Calculated properties

r2SCAN+D4 run on HfAg3 (P4/mmm) finished: atomic volume = 18.1 A^3/atom
r2SCAN0 run on Mg(BrO3)2·H2O (P2_1/c) finished: atomic volume = 13.8 A^3/atom
r2SCAN run on La2YSb2 (P4/mbm) finished: atomic volume = 31.9 A^3/atom
r2SCAN run on Zr2PdSb3 (P-4m2) finished: atomic volume = 22.5 A^3/atom
r2SCAN+rVV10 run on Ba4LaO5 (I4) finished: atomic volume = 20.0 A^3/atom
r2SCAN run on HfAl (P4/mmm) finished: atomic volume = 18.6 A^3/atom
r2SCAN+rVV10 run on PbY2Si2Se8 (Cc) finished: atomic volume = 25.6 A^3/atom
r2SCAN run on NaNb3Te4O16 (P2_1/m) finished: atomic volume = 14.2 A^3/atom [measured: volume = 14.08 Å³/atom (diffraction)]
r2SCAN+rVV10 run on La3HfBi5 (P6_3/mcm) finished: atomic volume = 30.1 A^3/atom [measured: volume = 29.77 Å³/atom (293 K, diffraction)]
r2SCAN run on La3MgO (Pm-3m) finished: atomic volume = 26.9 A^3/atom
HSE06+D3 run on AgAlSeS (I2_12_12_1) finished: atomic volume = 22.0 A^3/atom
HSE06 run on V2O5 (Pmmn) finished: atomic volume = 13.8 A^3/atom [measured: volume = 12.80 Å³/atom (292 K, diffraction)]
r2SCAN+rVV10 run on AlSiS (R-3m) finished: atomic volume = 21.4 A^3/atom
r2SCAN run on AgHg2AlS4 (I-42m) finished: atomic volume = 23.5 A^3/atom
r2SCAN+U run on CaCuGe2O6 (C2/c) finished: atomic volume = 11.9 A^3/atom [measured: CaCuGe2O6 (P21/c): volume = 11.71 Å³/atom (150 K, diffraction)]
r2SCAN run on orthorhombic LaInO3 finished: atomic volume = 14.1 A^3/atom [measured: volume = 13.97 Å³/atom (295 K, diffraction)]
r2SCAN run on CaTa2Al4 (I4/mmm) finished: atomic volume = 18.7 A^3/atom
r2SCAN run on Sc6N5 (C2/m) finished: atomic volume = 12.6 A^3/atom
r2SCAN run on Ni3In7 (Im-3m) finished: atomic volume = 19.4 A^3/atom
r2SCAN run on BaMnPF (P4/nmm) finished: atomic volume = 20.7 A^3/atom [measured: volume = 20.75 Å³/atom (293 K, diffraction)]
r2SCAN run on Zr3NbCo8 (R3m) finished: atomic volume = 13.7 A^3/atom
r2SCAN run on MgS (F-43m) finished: atomic volume = 22.7 A^3/atom [measured: MgS (Fm-3m): volume = 17.61 Å³/atom (diffraction)]
HSE06 run on pyrochlore Y2Ge2O7 (Fd-3m) finished: atomic volume = 11.0 A^3/atom [measured: Y2Ge2O7 (P43212): volume = 13.01 Å³/atom (295 K, diffraction)]
HSE06 run on In2Ti2O7 (Fd-3m) finished: atomic volume = 11.1 A^3/atom